r²SCAN run on GaZn2Au2Y [P-3m1, trigonal] finished: mean Bader charge (Y) = 1.76 e, mean Bader charge (Au) = -1.18 e, mean Bader charge (Zn) = 0.24 e, mean Bader charge (Ga) = 0.12 e
r2SCAN+rVV10 run on PaPdKTe3 [Cmcm, orthorhombic] finished: formation energy = -1.04 eV per atom
r²SCAN run on Hg2TcZr3 [P4/mmm, tetragonal] finished: mean Bader basin volume (Zr) = 15.5 Å³, mean Bader basin volume (Tc) = 23.0 Å³, mean Bader basin volume (Hg) = 26.2 Å³
r²SCAN run on Al5Cu4Ni [C2/m, monoclinic] finished: elastic constant (C11) = 239 GPa, elastic constant (C12) = 70.7 GPa, elastic constant (C13) = 77.5 GPa, elastic constant (C22) = 261 GPa, elastic constant (C23) = 86.3 GPa, elastic constant (C33) = 242 GPa
r²SCAN run on Ru3V3Si2 [R3m, rhombohedral] finished: colour CIELAB (L*) = 80, colour CIELAB (a*) = 0.00, colour CIELAB (b*) = -2, colour CIELAB (C*) = 2
r²SCAN run on YVO4 [P4/nbm] finished: mean Bader charge (Y) = 2.32 e, mean Bader charge (V) = 2.31 e, mean Bader charge (O) = -1.16 e
r²SCAN run on CuTmS2 [Pnma, orthorhombic] finished: elastic constant (C44) = 28.6 GPa, elastic constant (C55) = 47.0 GPa, elastic constant (C66) = 29.8 GPa
GW (G0W0@r2SCAN) run on zinc-blende CdS [F-43m] finished: calculated least direct gap = 2.37 eV, quasiparticle weight at valence top = 0.76, quasiparticle weight at conduction bottom = 0.80, calculated band gap with spin-orbit coupling = 2.35 eV, calculated least direct gap with spin-orbit coupling = 2.35 eV [measured: band gap = 2.42 eV (sphalerite, 298 K)]
r²SCAN run on Rh6Sc5Y [Cmmm, orthorhombic] finished: absorption of a small sphere in water (400 to 700 nm) = 23 μm²/μm³, absorption of a small sphere in water (700 to 1350 nm) = 5.9 μm²/μm³
GW (G0W0@r2SCAN) run on pyrite-type ZnO2 finished: calculated band gap = 5.11 eV [measured: ZnO2 (Pa-3): band gap = 4.5 eV (nanostructure, optical measurement)]
r2SCAN+rVV10 run on MoCuRb2Se4 [Fddd, orthorhombic] finished: formation energy = -0.86 eV per atom
r²SCAN run on SnIrHo [P-62m, hexagonal] finished: elastic constant (C11) = 205 GPa, elastic constant (C12) = 94.4 GPa, elastic constant (C13) = 116 GPa, elastic constant (C33) = 144 GPa, elastic constant (C44) = 61.6 GPa
r²SCAN run on PtFr4S [P4/mmm, tetragonal] finished: distance to the next valence band = 0.00 eV
r²SCAN run on GaAmTeO6 [P-31c] finished: mean Bader charge (Ga) = 2.02 e, mean Bader charge (Am) = 2.26 e, mean Bader charge (Te) = 3.43 e, mean Bader charge (O) = -1.28 e
r2SCAN+rVV10 shifted to the HSE06 gap run on PaTl2NaBr8 [P2/m, monoclinic] finished: refractive index at 589 nm (at 35° from a) = 2.06, refractive index at 589 nm (along b) = 2.12, refractive index at 589 nm (at 35° from c) = 2.26
r²SCAN run on FeGeSe [P21/c, monoclinic] finished: electrons per atom (filled shells, Se 4p) = 4.3, band centre from the valence band top (filled shells, Se 4p) = -4.10 eV
r2SCAN+U run on WCoYNaO6 [P21, monoclinic] finished: mean Bader basin volume (Na) = 8.0 Å³, mean Bader basin volume (Y) = 11.9 Å³, mean Bader basin volume (Co) = 9.1 Å³, mean Bader basin volume (W) = 8.6 Å³, mean Bader basin volume (O) = 12.9 Å³
r²SCAN run on Sn2GaIn2Zn [Ibam, orthorhombic] finished: unscreened plasma energy of free electrons = 6.69 eV, least unscreened plasma energy over polarisations = 6.36 eV, lowest plasmon = 12.33 eV, plasmonic quality −ε1/ε2 at 633 nm = 0.85, sunlight absorbed by an opaque piece = 21 %, daylight through a 10 nm film = 10 %
r2SCAN+U run on CrK2F5 [C2/c, monoclinic] finished: nearest neighbours (Cr–F) = 1.89 Å, nearest neighbours (K–F) = 2.57 Å
r2SCAN+rVV10 run on BiSb7 [Pm, monoclinic] finished: bulk modulus = 38 GPa
r²SCAN run on InAu2Mg [Pm, monoclinic] finished: width of hyperbolic range = 0.00 eV, mean interband ε2 from 800 to 2500 nm = 41
r²SCAN run on AgIrCa3 [Fmmm, orthorhombic], 193Ir Mössbauer parameters finished: isomer shift against Ir metal (Ir) = 1.69 mm/s
r²SCAN run on NpAcO5 [Immm, orthorhombic] finished: electron mass (along a) = 44 m_e
r²SCAN run on Mn2Pd6Sb [C2/m] finished: electrons per atom (filled shells, Mn 3d) = 5.4, band centre from the Fermi level (filled shells, Mn 3d) = -3.26 eV, electrons per atom (filled shells, Pd 4d) = 9.4, band centre from the Fermi level (filled shells, Pd 4d) = -2.95 eV, electrons per atom (filled shells, Sb 5s) = 1.6, band centre from the Fermi level (filled shells, Sb 5s) = -10.40 eV